At the r²SCAN level, a neutral lithium vacancy (site 3 of 3) in MgLi<sub>7</sub> (space group P-6m2, #187) (simulation box of 48 atoms) shows a D(E) averaged from about 0.4 eV below to about 0.4 eV above E<sub>F</sub> of 0.424 states/eV per atom.

According to PBE, a (0001)-oriented slab of Co<sub>2</sub>Fe (~12 Å thick ({111} of the parent cubic lattice), outermost Co replaced by Pd) has a geometric thickness (center to center of the outermost atoms) of 10.68 Å and a distance from a substituent to the closest unsubstituted atom of the slab of 2.668 Å.

At the PBE level, LiC(100) (space group Immm, #71) (film 9.1 angstroms in thickness) shows an electron affinity (EA) of 2.72 eV.

At the r²SCAN level, vacancy-ordered double perovskite Cs2SnCl6 (space group Fm-3m) shows a volume of 32.0 Å³/atom. In the lab, it shows a volume of 30.78 Å³/atom (diffraction).

At the LDA level, a sheet of Bi3SbTe6 (space group Cm) (3 layers) (remark: doubtful) shows an electron affinity (EA) of 4.82 eV.

At the PET-OMAD-S (machine-learned potential) level, the (10-10) surface of Hf2ZrC3 (space group P-3m1) (5.7 Å film) shows a surface energy of 3.82 J/m².

According to PBE+D3(BJ), ZnPTe<sub>3</sub> (space group C2/m, #12) has a volume of 27.4 Å³/atom.

According to PBE, the (11-20) surface of LaLuO3 (space group P3m1) (5.6 Å film) has an electron affinity (EA) of 1.50 eV.

At the PBE level, neutral interstitial nitrogen in ordered Sc<sub>0.5</sub>In<sub>0.25</sub>Al<sub>0.25</sub>N (space group R-3m, #166) (simulation box of 32 atoms) (remark: doubtful) shows a total spin magnetic moment of the cell of 0.124 Bohr magnetons and a maximum atom-resolved spin moment of 0.049 Bohr magnetons.

At the PBEsol level, a neutral oxygen vacancy (site 2 of 3) in TiSi<sub>3</sub>O<sub>8</sub> (space group Cmmm, #65) (24-atom host supercell, chemical potentials taken from the elemental phases) shows a defect formation enthalpy ΔH<sub>f</sub> of 5.86 eV.

According to r²SCAN, Sn<sub>4</sub>PbSeTe<sub>4</sub>(110) (space group I4mm, #107) (film 9.6 angstroms in thickness) (remark: doubtful: it includes the strain energy of another functional's geometry) has a surface energy of 0.16 J/m².

At the PBE+D3 level, the (11-20) surface of Cd5STe4 (space group R3m) (6.9 Å film) (remark: doubtful: it includes the strain energy of another functional's geometry) shows a surface energy of 0.36 J/m².

At the B3LYP level, BN (space group Fmm2, #42) (at a (010) biaxial strain of +0.75%) shows a calculated max. energy gap near E<sub>F</sub> of 5.071 eV and a calculated occupied-unoccupied gap of 5.071 eV. Experimentally, unstrained BN (phase not stated) has a band gap of 6.4 eV (300 K, indirect).

According to r²SCAN, SnRbCsCl<sub>6</sub> (space group F-43m, #216) (remark: doubtful) has a direction-averaged hole mass m<sub>h</sub> (harmonic mean) of 1.737 m0.

According to WC, GaCo<sub>3</sub>(0001) (space group P6<sub>3</sub>/mmc, #194) (film 4.0 angstroms in thickness) has a workfunction of 4.71 eV.

According to PBE, Co<sub>2</sub>LaGe(11-20) (space group R-3m, #166) (film 8.1 angstroms in thickness) (remark: doubtful: it includes the strain energy of another functional's geometry) has a surface energy of 1.29 J/m².